Computed values

We ran DFT-PBE on AlSc2InN4 (space group P2/m, monoclinic) and found that its ΘD (elastic) is 694.6 K. When TaNbB2 (space group Amm2) (+2% uniaxial strain along [100]) is calculated with DFT-PBEsol, the a-axis lattice constant is 3.211 Å, the cell parameter along the b axis is 3.249 Å, the unit-cell edge length c is 8.641 Å, the volumetric mass density is 10.88 g cm⁻³, the mean nearest-neighbor separation is 2.157 Å and the shortest Ta–neighbor distance in the first coordination shell is 2.400 Å. We ran MACE-MPA-0 (machine-learned potential) on NaAgH2O2 (space group Pm) (remark: doubtful: it relaxed to a cell whose proportions differ from the given one's by over 8%; without LO-TO splitting) and found that its highest-frequency Γ mode without LO–TO splitting is 3670 1/cm. We ran DFT-PBEsol on MoWSi4 (space group C2/m, monoclinic) (ε_biax = -1.5% in the (001) plane) and found that its DOS within ~0.2 eV of EF is 0.086 states/eV per atom, its E_strained − E_unstrained is 10.49 meV atom⁻¹ and its ⟨σ∥⟩ (tension positive) is -8.487 GPa. When MnK6O4 (space group P63mc, hexagonal) is calculated with DFT (r2SCAN) (remark: doubtful: it includes the strain energy of another functional's geometry), the formation enthalpy is -1.37 eV atom⁻¹. We ran SCAN on SnGeSi (space group P3m1, trigonal) (uniaxially strained by -3% along [11-20]) and found that its DOS within ~0.2 eV of EF is 0.033 states/eV per atom, its E_strained − E_unstrained is 8.266 meV atom⁻¹ and its applied uniaxial stress (σ > 0 for tension) is -3.475 GPa. We ran DFT-PBEsol on Mo7WN8 (space group P-6m2, hexagonal) (uniaxially strained by -0.5% along [0001]) and found that its cell volume per atom is 9.8 Å^3/atom. We ran optB88-vdW on Sn8CuAu (space group C222, orthorhombic) (uniaxially strained by +2% along [100], zero transverse strain) and found that its E_strained − E_unstrained is 2.422 meV atom⁻¹ and its applied uniaxial stress (σ > 0 for tension) is 1.298 GPa. When Cd2SeTe (space group P-4m2, tetragonal) is calculated with DFT-PBE (remark: doubtful: it includes the strain energy of another functional's geometry), the formation enthalpy is -0.52 eV atom⁻¹. We ran DFT-PBE on Mg3SSeTe (space group P3m1, trigonal) (uniaxially strained by +0.5% along [11-20]) and found that its a-axis lattice constant is 4.275 Å, its unit-cell edge length c is 10.54 Å, its volumetric mass density is 3.090 g cm⁻³, its mean nearest-neighbor separation is 2.567 Å, its shortest Te–neighbor distance in the first coordination shell is 2.732 Å and its longest Te bond length in the first coordination shell is 2.805 Å. When NbTaCs2O6 (space group Pmm2, orthorhombic) (ε_biax = -1.2% in the (001) plane) is calculated with PET-MAD-S 1.6+D3(BJ) (machine-learned potential), the cell volume per atom is 17.7 Å^3/atom. When Cs2TeSe2 (space group Cmc21, orthorhombic) (uniaxially strained by +1.6% along [010]) is calculated with DFT-PBE, the calculated electronic band gap is 0.83 eV. When PdPtGeSi (space group Pm, monoclinic) (uniaxially strained by +2.4% along [100], zero transverse strain) is calculated with DFT (r2SCAN), the mean nearest-neighbor separation is 2.460 Å, the shortest Ge–neighbor distance in the first coordination shell is 2.509 Å and the longest Ge bond length in the first coordination shell is 2.990 Å. We ran DFT-PBE on KLaCrO4 (space group Cmmm) (spins alternating (001) planes) and found that its largest single-site spin moment (m_max) is 2.253 μB and its ΔE vs. ferromagnetic start is -6.37 meV per Cr atom. When tungsten trisulfide (space group P4/nmm, tetragonal) is calculated with PET-OMAD-S (machine-learned potential), the lowest ω_opt(Γ) (< 0 if imaginary) is -97.41 1/cm. When ZrHfGe2O8 (space group I-4, tetragonal) (ε_biax = +0.8% in the (001) plane) is calculated with DFT-PBE, the a-axis lattice constant is 4.952 Å, the unit-cell edge length c is 10.57 Å, the volumetric mass density is 6.954 g cm⁻³, the mean nearest-neighbor separation is 1.869 Å, the shortest Hf–neighbor distance in the first coordination shell is 2.159 Å and the longest Hf bond length in the first coordination shell is 2.274 Å. We ran GFN1-xTB (tight binding) on SiGe (space group P3m1) (at 3 GPa) and found that its cell volume per atom is 22.3 Å^3/atom. When wurtzite cadmium sulfide (space group P63mc, hexagonal) (ε_biax = +1% in the (10-10) plane) is calculated with vdW-DF-cx, the lowest ω_opt(Γ) (< 0 if imaginary) is 32.76 1/cm. We ran DFT-PBE on Ga4SbAs3 (space group P-43m, cubic) and found that its a-axis lattice constant is 5.885 Å, its volumetric mass density is 5.096 g cm⁻³ and its mean nearest-neighbor separation is 2.536 Å. When MgLi7 (space group P-6m2, hexagonal) (ε_biax = +1.6% in the (0001) plane) is calculated with DFT-PBEsol, the a-axis lattice constant is 6.172 Å. We ran DFT-PBEsol on HfAl2BaO6 (space group P4/mmm, tetragonal) (remark: without LO-TO splitting) and found that its highest-frequency Γ mode without LO–TO splitting is 881 1/cm. We ran revPBE on MoCr4N5 (space group P-6m2, hexagonal) and found that its cell volume per atom is 8.6 Å^3/atom. We ran PBE0@PBE on AlIn5N6 (space group Cm, monoclinic) (uniaxially strained by +1.5% along [100]) (remark: doubtful: the smearing may have much effect on the result) and found that its calculated electronic band gap is 1.60 eV. When SnZnAg6 (space group Pmm2, orthorhombic) (at 5 gigapascals) is calculated with PBEsol+SOC, the DOS within ~0.2 eV of EF is 0.322 states/eV per atom. We ran DFT (r2SCAN) on a 2D sheet of SnHfS4 (in the TiSnS4 lattice) and found that its conduction band minimum below the vacuum level is 6.14 eV. When HfMo2CN2 (space group P-3m1) is calculated with MACE-MPA-0 (machine-learned potential), the lowest ω_opt(Γ) (< 0 if imaginary) is 62.28 1/cm. We ran HSE06@PBE on WSSe (space group R3m, rhombohedral) and found that its calculated electronic band gap is 1.27 eV. In the lab, WSSe (R3m) shows an optical gap of 1.84 eV (film, 1 layer, photoluminescence band centre). We ran DFT-PBEsol on GeSn3Si2N8 (space group C2, monoclinic) (ε_biax = -1.5% in the (001) plane) and found that its calculated electronic band gap is 1.08 eV. We ran GLLB-SC on antifluorite beryllium carbide (uniaxially strained by -1.5% along [110]) and found that its calculated electronic band gap is 1.89 eV. We ran DFT-PBE on SnGe (space group P63mc, hexagonal) (uniaxially strained by +1.6% along [11-20]) and found that its E_strained − E_unstrained is 1.812 meV atom⁻¹ and its applied uniaxial stress (σ > 0 for tension) is 1.223 GPa. When ZnCdSe2 (space group R3m, rhombohedral) (ε_biax = +3% in the (0001) plane) is calculated with DFT-PBEsol, the lowest ω_opt(Γ) (< 0 if imaginary) is 42.13 1/cm. We ran r²SCAN+rVV10 on AlScN2 (space group P-6m2, hexagonal) and found that its cell volume per atom is 11.6 Å^3/atom.